Calculated properties

W$_{2}$RuIr$_{4}$Cu (space group P3m1), (11-20) face, t$_{film}$ = 5.5 Å
functional: BLYP
theoretical energy gap: 0.00 eV

MgCuP (space group P6$_{3}$/mmc), gold-on-magnesium substitution, site fraction 1/24
functional: hybrid DFT (HSE06)
N(E) within ~0.4 eV of E$_{F}$: 0.066 states/eV per atom

La3Rh2In3 (space group P-62m), (10-10) surface, 13.2 Å film
functional: vdW-DF-cx
N(E) within ~0.2 eV of E$_{F}$: 0.675 states/eV per atom

ZrMoO$_{4}$ (space group I4$_{1}$/amd), (110) face, t$_{film}$ = 5.3 Å
functional: DFT (r2SCAN)
ionization energy: 4.23 eV

Mn3Co2Pt2Ni5 (space group Pm), Ag substituting for Pt (next to 4 Co, 4 Mn, 2 Ni and 2 Pt), 1 in 4
functional: PET-OMat-S (machine-learned potential)
ΔE$_{sub}$: 1.35 eV

CdZn$_{3}$S$_{2}$Se$_{2}$ (space group Amm2)
functional: DFT-PBEsol
incompressibility: 67 GPa

HfBr$_{2}$I$_{2}$ (space group P-1), tellurium-on-iodine substitution, site fraction 1/12
functional: PBE0
remark: doubtful
theoretical widest band gap in the vicinity of the Fermi level: 2.123 eV

Pt$_{3}$In$_{4}$ (space group R-3m), gallium-on-indium substitution (7-fold site), site fraction 1/16
functional: hybrid DFT (HSE06)
ΔE$_{sub}$: -0.23 eV

BaPd$_{2}$InAl (space group P4/nmm), (100) face, t$_{film}$ = 6.8 Å
functional: mBEEF
E$_{vac}$ − E$_{F}$: 3.50 eV

Bi$_{2}$Fe$_{4}$SO$_{8}$ (space group Pm), long dopant–dopant distance
functional: PBEsol+DMFT
remark: not the ground state
largest lasting magnetic moment of any d shell in the paramagnetic regime: 4.703 Bohr magnetons
maximum short-time (τ = 0) d-shell moment: 4.730 Bohr magnetons

IrSn4 (space group P4/nbm)
functional: DFT (r2SCAN)
theoretical energy gap: 0.00 eV
measured: IrSn4 (I41/acd): band gap = 0 eV (a metal, no gap)

Nb5Ge (space group Cmmm), (010) surface, 6.8 Å film
functional: r²SCAN+SOC
N(E) within ~0.2 eV of E$_{F}$: 1.126 states/eV per atom

Hf$_{4}$Zr$_{3}$CN$_{6}$ (space group Cm), oxygen-on-nitrogen substitution (site 6 of 6), site fraction 1/18
functional: hybrid DFT (HSE06)
remark: doubtful: it includes the strain energy of another functional's geometry
ΔE$_{sub}$: -1.13 eV

Ta$_{8}$Ni (space group I4/mmm), (110) face, t$_{film}$ = 6.7 Å
functional: hybrid DFT (HSE06)
theoretical energy gap: 0.00 eV

Hf$_{2}$S$_{2}$SeTe (space group P1), nitrogen-on-sulfur substitution (site 2 of 4), site fraction 1/8
functional: r²SCAN+D3(BJ)-ATM
N(E) within ~0.4 eV of E$_{F}$: 0.220 states/eV per atom

ZrCuAl$_{2}$ (space group C2/m), neutral antisite copper on the aluminum sublattice, supercell of 36 atoms
functional: DFT (r2SCAN)
mean outward NN displacement Δr around the defect: -0.057 Å
largest atomic shift in the host crystal: 0.094 Å

Nb2BAs (space group P63/mmc), (11-20) surface, 8.4 Å film
functional: v2-sregTM
N(E) within ~0.2 eV of E$_{F}$: 0.558 states/eV per atom

NiPtAl$_{4}$ (space group P4/mmm)
functional: r²SCAN+rVV10
N(E) within ~0.4 eV of E$_{F}$: 0.402 states/eV per atom

Ni$_{2}$FeTaO$_{6}$ (space group R3)
functional: DFT (r2SCAN)
cell length a: 5.063 Å
cell length c: 13.99 Å

Sc2N (space group P63mc)
functional: HISS
theoretical energy gap: 0.00 eV

La2Hf2O5Se2 (space group I4/mmm), (101) surface, 12.0 Å film
functional: r²SCAN+rVV10
electron affinity χ: 2.15 eV

Ni$_{2}$Se$_{3}$ (space group R-3c), neutral vacancy on the nickel sublattice, Ni-rich limit, 30-atom supercell
functional: DFT (r2SCAN)
defect formation enthalpy ΔH$_{f}$: 1.36 eV

VSnO$_{4}$ (space group I4$_{1}$md), (100) face, t$_{film}$ = 9.8 Å
functional: DFT-PBEsol
remark: doubtful
E$_{vac}$ − E$_{F}$: 5.20 eV

Sr2CdAsSb (space group Cmc21), Sn substituting for Sb, 1 in 6
functional: DFT (r2SCAN)
remark: doubtful
ΔE$_{sub}$: 1.52 eV

Hf$_{2}$Ge (space group I4/mcm), ruthenium-on-hafnium substitution, site fraction 1/16
functional: PET-OMat-S (machine-learned potential)
ΔE$_{sub}$: 1.34 eV

Zr2Br5Cl (space group Amm2), Nb substituting for Zr, 1 in 8
functional: r²SCAN+rVV10
remark: doubtful: the result may have an error that comes from the set-up or the analysis
theoretical widest band gap in the vicinity of the Fermi level: 0.280 eV

hexagonal diamond silicon (space group P6$_{3}$/mmc)
functional: DFT (r2SCAN)
cell length a: 3.832 Å
cell length c: 6.342 Å
measured: a = 3.8, c = 6.28 Å (δ, hP4, metastable, decompressed from β-Si)

GdCuIn (space group P-62m)
functional: DFT-PBEsol
remark: without LO-TO splitting
ω$_{max}$(Γ): 183 cm-1

Pt$_{2}$In$_{3}$ (space group P-3m1), sodium-on-indium substitution (6-fold site), site fraction 1/18
functional: PET-MAD-S 1.6 (machine-learned potential)
ΔE$_{sub}$: 0.12 eV

MoIr$_{3}$Al$_{2}$ (space group P4/mmm)
functional: r²SCAN+SOC
ΔH$_{f}$: -0.76 eV atom⁻¹

ordered CdS$_{0.4}$Te$_{0.6}$ (space group Imm2), (100) face, t$_{film}$ = 8.8 Å
functional: DFT (r2SCAN)
electron affinity χ: 3.88 eV

ReB2-type ruthenium diboride (space group P6$_{3}$/mmc), (10-10) face, t$_{film}$ = 5.0 Å
functional: DFT (r2SCAN)
E$_{surf}$: 2.36 J/m²